First-principles data

Formula  Symmetry  System  measured  Theory  Result
BiSbSe2I2  P21/m  -  -  PBE+D3(BJ)  formation energy -0.53 eV/atom
orthorhombic Li3Ag2F5  Immm  -  -  PET-MAD-S 1.6 (machine-learned potential)  volume 10.6 Å³/atom
SiO2  I41/amd  (100) surface, 5.3 Å film  SiO2 (amorphous): mean surface energy = 0.27 J/m² (surface enthalpy)  MACE-MPA-0 (machine-learned potential)  surface energy 0.99 J/m2
rhombohedral PtHg2GaPb2  R-3m  -  -  DFT (LDA)  density of states within about 0.4 eV of the Fermi level 0.375 states/eV per atom
cubic BaZrO3  Pm-3m  -  volume = 14.73 Å³/atom (diffraction)  DFT-PBEsol  volume 14.6 Å³/atom
rhombohedral GaAlSb2  R3m  -  -  HSE06@PBE  theoretical band gap 0.64 eV
tetragonal HfZrSi2SeS  P4mm  -  -  DFT-PBE  highest zone-centre vibration of the computed cell 409.3 cm⁻¹
rhombohedral Sr3As2O8  R-3m  neutral vacancy on the O sublattice (V_O) (2-fold site), 52 atoms per supercell, pure elements as reference  -  MACE-MPA-0+D3(BJ) (machine-learned potential)  formation energy 3.04 eV